DFT results

Q: What does HSE06@PBE give for PtH4 in I41md?
A: The calculated energy gap is 2.98 eV.

Q: What does GGA-PBEsol give for cubic AlF<sub>3</sub> in Pm-3m (under biaxial strain of +1.5% in the (111) plane)?
A: The mean atomic volume is 11.9 Å^3/atom.
In experiments on unstrained AlF3 (R-3c), the volume is 10.92 Å³/atom (diffraction).

Task: estimate the GGA-PBEsol result for tetragonal Ga<sub>3</sub>B<sub>2</sub>N<sub>5</sub> in I-4m2 (+4.5% [001]/[110] shear strain).
Answer: hole effective mass m<sub>h</sub>* harmonically averaged over directions 0.517 m₀, strain-induced change in total energy 10.51 meV per atom and σ<sub>shear</sub> 8.381 GPa

Task: estimate the r²SCAN result for monoclinic GeSn<sub>5</sub>N<sub>8</sub> in Pm.
Answer: E<sub>f</sub> 0.18 eV/atom

Task: estimate the r²SCAN result for L11 PtCu in R-3m (+1% biaxial strain in the (0001) plane, other dimensions held).
Answer: Fermi-surface average of v<sub>F</sub> 7.794 10⁵ m/s, strain-induced change in total energy 3.743 meV per atom and average of the two in-plane principal stresses (tension taken as positive) 4.781 GPa

Task: estimate the rev-vdW-DF2 result for trigonal GeBi<sub>4</sub>Te<sub>7</sub> in P-3m1 (under biaxial strain of +1.5% in the (0001) plane).
Answer: strain-induced change in total energy 2.910 meV per atom and average of the two in-plane principal stresses (tension taken as positive) 0.921 GPa

Task: estimate the GGA-PBEsol result for tetragonal Pb<sub>2</sub>ZrTiO<sub>6</sub> in I4/m.
Answer: D<sub>calc</sub> 8.329 g/cm^3, average distance from each atom to its closest neighbor 2.109 angstrom, a 5.651 angstrom, lattice parameter c 8.109 angstrom and mean distance between the lead site and the 12 closest atoms 2.846 angstrom

Task: estimate the LDA (VWN) result for monoclinic VSnS<sub>4</sub> in P2/m.
Answer: calculated energy gap 0.00 eV

Task: estimate the GGA-PBEsol result for TaNbVN3 in P-6 (+1% biaxial strain in the (11-20) plane) (remark: doubtful).
Answer: density of states N(E) averaged over approximately E<sub>F</sub> ± 0.2 eV 0.196 states/eV per atom

Task: estimate the GGA-PBEsol result for trigonal AgCu<sub>2</sub> in P-3m1.
Answer: E<sub>f</sub> 0.11 eV/atom

Task: estimate the GGA-PBE result for MoFe6Co in P-6m2.
Answer: density of states N(E) averaged over approximately E<sub>F</sub> ± 0.2 eV 1.157 states/eV per atom

Q: What does PET-OMat-S (machine-learned potential) give for tetragonal ZrHfN<sub>2</sub> in P4/mmm (in the unit cell of ZrTiN<sub>2</sub>)?
A: The Hill shear modulus is 160.9 GPa, the modulus of elasticity (Hill average) is 419.1 GPa, the C11 is 549.8 GPa, the C12 is 335.7 GPa, the C13 is 163.8 GPa and the C33 is 748.1 GPa.

Q: What does GGA-PBEsol give for orthorhombic Rh<sub>2</sub>Co<sub>3</sub>Cu<sub>3</sub>Al<sub>8</sub> in Pmm2 (+2.25% [100]/[010] shear strain)?
A: The net spin moment is 0.04 Bohr magnetons per atom.

Task: estimate the revPBE result for LaSb in Fm-3m (on the lattice of ErSb).
Answer: density of states N(E) averaged over approximately E<sub>F</sub> ± 0.2 eV 0.168 states/eV per atom and Fermi-surface average of v<sub>F</sub> 5.029 10⁵ m/s

Task: estimate the rSCAN result for HfZr3O8 in P-42m.
Answer: calculated energy gap 4.64 eV

Task: estimate the GGA-PBEsol result for cubic Ba<sub>2</sub>BiTaS<sub>6</sub> in Fm-3m.
Answer: mean atomic volume 26.0 Å^3/atom

Q: What does rev-vdW-DF2 give for hexagonal Ta<sub>3</sub>SeI<sub>7</sub> in P6<sub>3</sub>mc?
A: The calculated E<sub>g</sub> (direct) is 0.572 eV.

Task: estimate the GGA-PBE result for tetragonal SrCeCuO<sub>4</sub> in I4mm.
Answer: mean atomic volume 13.4 Å^3/atom

Q: What does rVV10 give for trigonal Sc<sub>2</sub>Ge<sub>2</sub>Se<sub>2</sub>S<sub>3</sub> in P3m1 (under biaxial strain of -1% in the (0001) plane)?
A: The a is 3.836 angstrom, the lattice parameter c is 15.73 angstrom, the D<sub>calc</sub> is 4.053 g/cm^3, the average distance from each atom to its closest neighbor is 2.669 angstrom, the shortest bond length from Ge to its first coordination sphere is 2.730 angstrom and the longest center-to-vertex distance in the Ge coordination polyhedron is 2.825 angstrom.

Q: What does GGA-PBEsol give for rhombohedral Cs<sub>3</sub>LuI<sub>3</sub>Br<sub>3</sub> in R3m (at 1 GPa)?
A: The mean atomic volume is 45.2 Å^3/atom.

Task: estimate the PBEsol+D3 result for rhombohedral GaBP<sub>2</sub> in R3m (under biaxial strain of -4.5% in the (0001) plane) (remark: without LO-TO splitting).
Answer: top zone-centre optical mode 724 cm⁻¹

Q: What does GGA-PBEsol give for Hf3ZrC2N2 in I4/mmm (-1.5% biaxial strain in the (001) plane)?
A: The mean atomic volume is 11.6 Å^3/atom.

Q: What does r²SCAN give for monoclinic TiPt<sub>3</sub>SSe<sub>7</sub> in Pm (at 3 GPa)?
A: The calculated energy gap is 0.00 eV.

Task: estimate the RPBE+D3 result for SnSi2O6 in C222.
Answer: calculated energy gap 3.47 eV

Task: estimate the PET-OMAD-S (machine-learned potential) result for Al3P2As in P-3m1 (remark: without LO-TO splitting).
Answer: top zone-centre optical mode 330 cm⁻¹

Task: estimate the optB88-vdW result for trigonal Hf<sub>4</sub>SSe<sub>7</sub> in P3m1 (under biaxial strain of -1% in the (0001) plane).
Answer: mean atomic volume 24.8 Å^3/atom

Task: estimate the PET-OMAD-S (machine-learned potential) result for a sheet of HfTiSe4 (+4% uniaxial strain along a shortest lattice vector).
Answer: strain-induced change in total energy 10.42 meV per atom and uniaxial stress as force per unit width (positive for tension) 2.179 N/m

Q: What does GW (G0W0 from LDA) give for GeSi3 in P-4m2?
A: The calculated E<sub>g</sub> (direct) is 1.163 eV.

Task: estimate the GGA-PBEsol result for La2NiO4 in Fmmm (+2.4% biaxial strain in the (110) plane, other dimensions held).
Answer: max. atomic spin moment m<sub>s</sub> 1.185 μ_B, strain-induced change in total energy 15.81 meV per atom and average of the two in-plane principal stresses (tension taken as positive) 8.000 GPa
In experiments on unstrained La2NiO4 (phase not stated), the ordered moment is 1.68 μB (for Ni, neutron diffraction).

Task: estimate the LDA result for a sheet of BiSbGa2Te6 (+6% biaxial strain in its plane).
Answer: calculated energy gap 0.33 eV

Task: estimate the MACE-MPA-0 (machine-learned potential) result for rhombohedral Na<sub>2</sub>BiSbO<sub>6</sub> in R3.
Answer: min. optical phonon freq. at Γ (imag. as negative) 115.4 cm⁻¹

Task: estimate the r2SCAN+D3(BJ) result for tetragonal MgZnO<sub>2</sub> in P-4m2.
Answer: calculated energy gap 2.56 eV
Experiment gives Mg0.5Zn0.5O (alloy) a band gap of 4.5 eV (film, metastable solid solution).